DFT results

crystal	symmetry	system	method	remark	result	measured
WMoTe₄	P6̄m2	-	DFT-LDA	-	electron effective mass 0.46 m_e	-
TaVS₅	Pmm2	external pressure of 3 GPa	DFT (PBE)	doubtful	volume 20.8 Å³/atom	-
TaNbP₈	P4/mmm	-	DFT (PBEsol)	-	density of states within about 0.2 eV of the Fermi level 0.342 states/eV per atom	-
Nb₂WMoSe₈	Pmm2	-2.25% uniaxial strain parallel to [001]	r2SCAN+D3(BJ)	-	energy relative to the unstrained cell 5.671 meV/atom; uniaxial stress, positive in tension -3.725 GPa	-
NbMoCSi	R3m	-	DFT (PBEsol)	-	density of states within about 0.2 eV of the Fermi level 0.858 states/eV per atom; mean Fermi velocity 3.619 10⁵ m/s	-
Sr₂TiSnO₆	Fm3̄m	external pressure of 3 GPa	LAK	-	calculated smallest direct gap 3.709 eV	-
InGa3Te4	P3m1	-1% uniaxial strain along [1-100]	PBE0@PBE	-	calculated band gap 1.30 eV	-
ZrO2	Pca21	-	DFT (PBEsol)	-	volume 11.3 Å³/atom	volume = 11.28 Å³/atom (diffraction)
CuAl₂	I4/mmm	-	WC	-	volume 14.4 Å³/atom	CuAl2 (I4/mcm): volume = 14.96 Å³/atom (diffraction)
InSe	Pnnm	-	DFT (PBEsol)	-	shear modulus (Hill average) 19.13 GPa; Young's modulus (Hill average) 47.92 GPa; Poisson's ratio (Hill average) 0.252; longitudinal speed of sound in a polycrystal 3.026 km/s; transverse speed of sound in a polycrystal 1.742 km/s	-
LaGa₃	Pm3̄m	-	DFT (r2SCAN)	-	formation energy -0.48 eV/atom	-
BaCaTi₂O₆	I4mm	-	DFT (PBE)	-	formation energy -3.09 eV/atom	-
chalcopyrite ZnGeAs₂	I4̄2d	-3% uniaxial strain parallel to [001]	BLYP	without LO-TO splitting	highest zone-center phonon 247 cm-1	unstrained ZnGeAs2 (I-42d): highest zone-centre phonon = 276 cm⁻¹ (room-temperature micro-Raman)
SnGeTe4	-	sheet	MACE-MPA-0 (machine-learned potential)	-	formation energy -0.02 eV/atom	-
rock-salt LaS	Fm-3m	-	DFT (PBEsol)	-	volume 24.4 Å³/atom	volume = 24.24 Å³/atom (diffraction)
CuSe	F4̄3m	-	DFT (PBEsol)	-	elastic constant C44 16.08 GPa; Poisson's ratio (Hill average) 0.441; longitudinal speed of sound in a polycrystal 3.970 km/s; transverse speed of sound in a polycrystal 1.292 km/s; elastic Debye temperature 161.7 K	-
ZrTiO₄	Cm	-	DFT (PBEsol)	-	calculated band gap 2.60 eV	ZrTiO4 (alloy, Pbcn): band gap = 3.65 eV (diffuse reflectance at room temperature)
TiNbAlC	P3̄m1	+1.2% uniaxial strain parallel to [0001]	DFT (PBE)	-	volume 14.4 Å³/atom	-
In₂GaAs₃	Imm2	-	DFT (PBE)	-	formation energy -0.28 eV/atom	-
delafossite PdCoO2	R-3m	+2.4% uniaxial strain along [11-20]	DFT (PBE)	-	energy relative to the unstrained cell 3.943 meV/atom; uniaxial stress, positive in tension 5.276 GPa	-
ZnSnO3	C2/m	+2% uniaxial strain along [010]	LAK	-	electron effective mass 0.22 m_e	-
RuNi₂Si₆	P3̄m1	-	AM05	-	density of states within about 0.2 eV of the Fermi level 0.252 states/eV per atom	-
NaAg2PS4	I-42m	-	DFT (PBE)	doubtful: it includes the strain energy of another functional's geometry	formation energy -0.43 eV/atom	-
Mg₃Cd₃Sb₄	P4̄2m	external pressure of 1.5 GPa	DFT (PBEsol)	-	change in volume -3.287 %	-